DFT results

1. trigonal Br3 Fr1 Rb2 (space group #164), (10-10) surface plane, 4.3 Å thick layer: r²SCAN IP 5.34 eV
2. Mo2Te2SeS, sheet: LDA (remark: doubtful) IP 5.41 eV
3. FrCdP (space group P4/nmm), (100) surface, 20.2 Å film: GGA-PBEsol IP 2.98 eV
4. monoclinic Ra1 S2 (space group #15), (010) surface plane, 9.6 Å thick layer: optB86b-vdW IP 4.44 eV
5. H1 I1 Sr1, sheet: HSE IP 7.17 eV
6. monoclinic ordered WSSe0.5Te0.5 (space group #8), sheet, 1 monolayer: LDA (remark: doubtful) IP 5.70 eV
7. monoclinic Br6 Cd1 Mn2 (space group #12), sheet, 2L: LDA IP 6.10 eV
8. tetragonal ordered CdSn0.5Ge0.5As2 (space group #82), (100) surface plane, 15.1 Å thick layer: r2SCAN+rVV10 IP 4.93 eV
9. ScSe2 (space group P-1), sheet, 1 layer: vdW-DF3-opt2 IP 6.22 eV
10. orthorhombic Cr1 In2 O8 Te1 (space group #65), (010) surface plane, 3.4 Å thick layer: r2SCAN+rVV10 IP 6.37 eV
11. tetragonal Al2 C1 S1 (space group #122), (110) surface plane, 5.3 Å thick layer: r²SCAN IP 5.26 eV
12. orthorhombic Sn2 Sr1 Te3 (space group #26), (110) surface plane, 4.0 Å thick layer: HSE IP 5.23 eV
13. tetragonal Bi1 Br1 Sr4 Te2 (space group #139), (100) surface plane, 16.4 Å thick layer: GGA-PBEsol IP 3.64 eV
14. tetragonal Ge2 Si1 Sn3 (space group #119), (100) surface plane, film thickness: 4.3 Å, termination: H: GGA-PBEsol IP 4.90 eV
15. GeS (space group R3m), (11-20) surface, 5.6 Å film: GGA-PBEsol IP 4.71 eV [expt.: GeS (orthorhombic layered, Pnma): ionisation energy 5.74 eV (XPS)]
16. PdCrO4 (space group I41md), (110) surface, 4.5 Å film: HSE (remark: doubtful: this k-mesh is coarse for a metal) IP 7.92 eV
17. monoclinic ordered In0.75Ga0.25P0.25Sb0.75 (space group #8), (010) surface plane, 8.8 Å thick layer: r²SCAN IP 4.94 eV
18. tetragonal Mg1 Sb2 Sn1 (space group #122), (110) surface plane, 9.2 Å thick layer: r²SCAN IP 5.03 eV
19. trigonal Ca2 O3 Sr1 (space group #164), (10-10) surface plane, 12.0 Å thick layer: sX-LDA IP 3.56 eV
20. rhombohedral La2 O3 (space group #167), (0001) surface plane, 7.7 Å thick layer: r2SCAN+D4 IP 3.45 eV
21. Ba2NiF6 (space group P-3m1), (0001) surface, 9.0 Å film: SOGGA IP 3.89 eV
22. KBr2 (space group C2/m), (010) surface, 9.8 Å film: HSEsol IP 7.03 eV
23. ScTaO4 (space group Pmn21), (100) surface, 5.9 Å film: HISS+SOC IP 8.58 eV
24. hexagonal Bi1 La1 Pt1 (space group #186), (11-20) surface plane, 4.7 Å thick layer: r²SCAN IP 3.95 eV
25. Cs2KRhF6 (space group Fm-3m), (110) surface, 9.6 Å film: r²SCAN IP 4.90 eV
26. BaPdO3 (space group C2/m), (010) surface, 5.6 Å film: HISS IP 6.46 eV
27. orthorhombic ordered Zr0.75Ti0.25O2 (space group #65), (100) surface plane, 10.1 Å thick layer: GGA-PBEsol IP 7.12 eV
28. ordered W0.5Mo0.5SeTe, neutral Te monovacancy (V(Te)) in a sheet, 36-atom simulation cell: HSE (remark: doubtful) IP 5.38 eV
29. trigonal In1 O3 Si1 (space group #162), (11-20) surface plane, 4.8 Å thick layer: HISS IP 8.52 eV
30. rhombohedral As2 S1 Te2 (space group #166), sheet, 3L: MS-PBEl IP 4.73 eV
31. MgSiPAs (space group Cc), (010) surface, 4.1 Å film: HISS IP 6.19 eV
32. triclinic Pb7 S5 Se2 (space group #2), (100) surface plane, 8.2 Å thick layer: WC IP 4.70 eV